Q: What does DFT (PBEsol) give for Ba₂YTaF₁₂ [C222] (+2% [010] uniaxial strain)?
A: The calculated E_gap is 4.70 eV.

Task: estimate the HSE06@PBE result for ilmenite-type NaNbO₃ [R3̄].
Answer: calculated E_gap 6.13 eV
Experimentally, NaNbO3 (Pbcm) has a band gap of 3.4 eV (approximate typical value).

Task: estimate the HSE06 hybrid DFT result for a freestanding sheet of GaBCO.
Answer: calculated E_gap 2.76 eV

Q: What does PBE+D3 give for beta-InSe [P6₃/mmc] (relaxed from P63/mmc)?
A: The calculated E_gap is 0.27 eV.
Measurements on it find a band gap of 1.34 eV (12 K, photoluminescence).

Task: estimate the RPBE result for Ti₃SiO₈ [Cmmm].
Answer: calculated E_gap 1.53 eV

Q: What does DFT-LDA give for CsRbIn₂BrCl₅ [Imm2]?
A: The calculated E_gap is 0.74 eV.

Q: What does DFT (PBE) give for PdCuPtSn [F4̄3m] (under 5 GPa)?
A: The calculated E_gap is 0.00 eV.

Task: estimate the HSE06@PBE result for Pb₃SnO₄ [Pm].
Answer: calculated E_gap 2.45 eV